[DFT-HSE06] GaRhRuHf (F-43m): wavenumber of the lowest-lying optical phonon at the Brillouin zone centre (negative if imaginary) = 178.1 cm⁻¹
[PET-OMAD-S (machine-learned potential)] MgCd2HgS4 (I-42m): incompressibility = 58 GPa
[DD-RSH-CAM+SOC] Ag2VPO6 (C2/m), at 2 GPa: calculated minimum vertical band gap = 4.670 eV
[DFT-r2SCAN] baddeleyite (zirconium oxide): incompressibility = 187 GPa [experimental value: bulk modulus = 159 GPa (powder, 298 K, synchrotron X-ray diffraction under hydrostatic pressure)]
[DFT-r2SCAN] ordered Ge0.4Si0.6 (Cm) (remark: without LO-TO splitting): highest optical phonon frequency at Γ = 497 cm⁻¹
[r2SCAN+rVV10] AlGa2Mn3 (Cmmm), +1.5% shear strain between [010] and [001]: N(E) within ~0.2 eV of EF = 0.443 states/eV per atom, spin polarization near EF = -34.06 %, maximum spin magnetic moment on a single atom = 2.968 μB, strain energy per atom = 0.929 meV atom⁻¹, shear component of the stress tensor = 1.519 GPa
[DFT-r2SCAN] SnCd2MgO4 (R3m): cell volume per atom = 16 Å³ per atom
[r2SCAN+rVV10] CoBiS (Pmn21): formation enthalpy = -0.3 eV atom⁻¹
[DFT-PBEsol] Sc2Nb2O7 (C2/m): formation enthalpy = -3.0 eV atom⁻¹
[HSEsol] InNaSe2 (R-3m): calculated electronic band gap = 1.8 eV
[r2SCAN0] strontium orthogermanate (Ama2): calculated electronic band gap = 6.0 eV
[DFT-r2SCAN] indium monotelluride-II: unit-cell edge length a = 6.232 Å, D_calc = 6.653 g cm⁻³, nearest-neighbor distance averaged over all atoms = 3.116 Å, average distance between Te and its 6 nearest neighbours = 3.116 Å [experimental value: a = 6.18 Å (cubic rocksalt, 300 K, powder X-ray diffraction); InTe (tetragonal, I4/mcm): density = 6.29 g/cm³]
[vdW-DF] Al2Cd (Fm-3m): N(E) within ~0.2 eV of EF = 0.401 states/eV per atom, Fermi-surface average of vF = 10.79 10⁵ m/s, elastic constant C11 = 37.10 GPa, elastic constant C12 = 39.04 GPa, elastic constant C44 = 2.04 GPa
[DFT-r2SCAN] Mo5Lu (P4/mmm), +1% uniaxial strain along [100] (remark: without LO-TO splitting): highest optical phonon frequency at Γ = 263 cm⁻¹
[DFT-HSE06] CsSnF3 (R3c): calculated electronic band gap = 4.8 eV
[DFT-r2SCAN] rock-salt potassium fluoride, -1.6% biaxial strain in the (111) plane: strain energy per atom = 2.007 meV atom⁻¹, average in-plane stress (σxx + σyy)/2 (tensile > 0) = -0.844 GPa
[rSCAN] orthorhombic iridium monosilicide: N(E) within ~0.2 eV of EF = 0.411 states/eV per atom
[r2SCAN+rVV10] paramontroseite vanadium dioxide, -2.4% biaxial strain in the (010) plane: N(E) within ~0.4 eV of EF = 0.400 states/eV per atom, spin polarization near EF = 99.85 %, maximum spin magnetic moment on a single atom = 0.898 μB, strain energy per atom = 7.334 meV atom⁻¹, average in-plane stress (σxx + σyy)/2 (tensile > 0) = -5.115 GPa
[DFT-PBEsol] RuMoV2 (P4/mmm): calculated electronic band gap = 0.0 eV
[DFT-PBEsol] GaNb2SnSb2 (P-4m2): cell volume per atom = 20 Å³ per atom
[SevenNet-l3i5 (machine-learned potential)] CaSr2Ba3F6 (C2/m) (remark: doubtful: it relaxed to a cell whose proportions differ from the given one's by over 8%): GH = 9.92 GPa, aggregate Young's modulus Y (VRH) = 27.66 GPa, highest phonon frequency at q = 0 for the cell used in the calculation = 223.3 cm⁻¹, Poisson's ratio νH in the Hill approximation = 0.394, speed of sound (longitudinal, polycrystalline) = 4.019 km s⁻¹, transverse sound velocity vt of the polycrystalline aggregate = 1.682 km s⁻¹
[DFT-PBEsol] MoWV2Si4 (Pmm2): N(E) within ~0.2 eV of EF = 0.665 states/eV per atom
[DFT-r2SCAN] IrMoV2 (Fm-3m): wavenumber of the lowest-lying optical phonon at the Brillouin zone centre (negative if imaginary) = 137.6 cm⁻¹, dimensionless electron–phonon coupling λel-ph = 0.923, mean free path le of conduction electrons at room temperature = 1.988 nm
[PET-OMat-S (machine-learned potential)] Co8Pd (I4/mmm) (remark: without LO-TO splitting): highest optical phonon frequency at Γ = 263 cm⁻¹
[DFT-r2SCAN] FePO (P21/c): cell volume per atom = 11 Å³ per atom
[DFT-PBEsol] ordered MgS0.5Te0.5 (P3m1), -3% uniaxial strain along [0001]: wavenumber of the lowest-lying optical phonon at the Brillouin zone centre (negative if imaginary) = 28.07 cm⁻¹
[r2SCAN+D3(BJ)] SnCdGeO5 (C2/c) (remark: doubtful): hole effective mass (harmonic mean over directions) = 3.333 m_0
[r2SCAN+D4+SOC] MgHgZnCdTe4 (Cm), -2% biaxial strain in the (010) plane: strain energy per atom = 5.383 meV atom⁻¹, average in-plane stress (σxx + σyy)/2 (tensile > 0) = -1.285 GPa
[DFT-PBEsol] NaCaCdSb (F-43m) (remark: doubtful: the gap is so narrow that the bands may be inverted): hole effective mass (harmonic mean over directions) = 0.709 m_0
[DFT-HSE06] Ge5S2Se2Te (R3m): calculated minimum vertical band gap = 0.884 eV, hole effective mass (harmonic mean over directions) = 0.465 m_0
[DFT-HSE06] 4H-germanium (P6_3/mmc): calculated electronic band gap = 0.5 eV
[BEEF-vdW] Zr2Ge (I4/mcm): wavenumber of the lowest-lying optical phonon at the Brillouin zone centre (negative if imaginary) = 127.2 cm⁻¹